First-principles data

formula & symmetry & system & theory & remark & result & measured \\
\hline
cubic BaCl2 & Fm-3m & (111) surface, 12.5 Å film & r2SCAN & - & theoretical bandgap 6.09 eV & - \\
SnSi$_3$C$_4$ & P$\bar{4}$3m & - & LDA & - & m$_e$* 0.47 m_e & - \\
NbWS4 & Pm & sheet, 1 layer & LDA & - & D(E) averaged from about 0.2 eV below to about 0.2 eV above E$_F$ 0.497 states/eV per atom & - \\
Ga & Cmce & (010) surface, 7.6 Å film & r2SCAN+D3(BJ) & - & E$_{vac}$ − E$_F$ 4.53 eV & Ga (Cmce): work function = 4.32 eV (polycrystal, photoelectric effect) \\
ZnTe & F-43m & (110) surface, 4.3 Å film & SevenNet-l3i5 (machine-learned potential) & - & surface energy σ 0.17 J m⁻² & surface energy = 0.56 J/m² ((110) face, fracture energy, fracture experiments) \\
TiPtSi & Pnma & (010) surface, 5.7 Å film & MACE-MPA-0+D3(BJ) (machine-learned potential) & - & surface energy σ 2.88 J m⁻² & - \\
MoW$_2$Si$_6$(100) surface & C2/m & 17.8 Å slab & PBE & - & average nearest-neighbor distance 2.546 Å; slab thickness between the outermost nuclei 17.32 Å; shortest nearest-neighbor distance 2.360 Å & - \\
Si$_3$Ge$_2$Sn(010) surface & Imm2 & H-passivated thin film, t = 6.0 Å & HSE06@PBE & - & theoretical minimum vertical band gap 1.749 eV & - \\
rock-salt SnSe & Fm-3m & - & LDA & - & V/N 25.5 Å³/atom & volume = 27.27 Å³/atom (diffraction) \\
AlInP$_2$(11$\bar{2}$0) surface & P3m1 & 10.0 Å slab & PBEsol & - & E$_{vac}$ − E$_{VBM}$ 5.47 eV & - \\
half-Heusler PtMnSb(110) surface & - & 10.9 Å slab & PBEsol & - & surface energy σ 1.24 J m⁻² & - \\
AuScSi(11$\bar{2}$0) surface & P$\bar{6}$m2 & 6.3 Å slab & r2SCAN & - & E$_{vac}$ − E$_F$ 4.44 eV & - \\
AgCo(11$\bar{2}$0) surface & P$\bar{6}$m2 & 6.8 Å slab & PBE & - & magnetic moment per atom 0.85 μB per atom & - \\
Cr$_2$I$_5$Br & - & two-dimensional crystal & r2SCAN & - & largest local spin magnetic moment μ$_{spin}$ 2.894 μ_B & - \\
MnPd2Li & Fm-3m & - & PBEsol & - & unit-cell parameter a 6.012 Å & - \\
CaBrCl(110) surface & P2/m & 7.1 Å slab & r2SCAN & - & average nearest-neighbor distance 2.713 Å; slab thickness between the outermost nuclei 5.783 Å; shortest nearest-neighbor distance 2.639 Å & - \\
rhombohedral Sn$_2$K$_2$O$_3$ & - & - & PBEsol & - & V/N 21.1 Å³/atom & volume = 21.28 Å³/atom (diffraction) \\
Zr$_2$HfN$_3$(10$\bar{1}$0) surface & P$\bar{3}$m1 & 8.3 Å slab & PBEsol & - & D(E) averaged from about 0.2 eV below to about 0.2 eV above E$_F$ 0.502 states/eV per atom & - \\
Ti$_2$ZrHfN$_4$ & I4/mmm & - & PBE & - & D(E) averaged from about 0.4 eV below to about 0.4 eV above E$_F$ 0.411 states/eV per atom & - \\
Sb$_2$TaNbS$_8$ & - & two-dimensional crystal & HSE06 & - & E$_{vac}$ − E$_F$ 5.60 eV & - \\
Sn9Pb3O16 & C222 & - & PBE & doubtful: it includes the strain energy of another functional's geometry & E$_{mix}$ (ref. Pb$_3$O$_4$ and Sn$_3$O$_4$, both P42/mbc) 134.9 meV atom⁻¹ & - \\
Cr$_4$S$_3$OBr$_4$ & - & two-dimensional crystal & LDA & doubtful & conduction band minimum below the vacuum level 5.18 eV & - \\
Al$_3$InP$_4$ & P3m1 & - & LDA & - & theoretical maximum bandgap in the neighbourhood of the Fermi energy 1.382 eV; theoretical gap between the highest occupied and lowest unoccupied levels 1.382 eV & - \\
L10 MnGa & P4/mmm & (101) surface, 8.7 Å film & PBE & - & average nearest-neighbor distance 2.635 Å; slab thickness between the outermost nuclei 6.963 Å; shortest nearest-neighbor distance 2.631 Å & - \\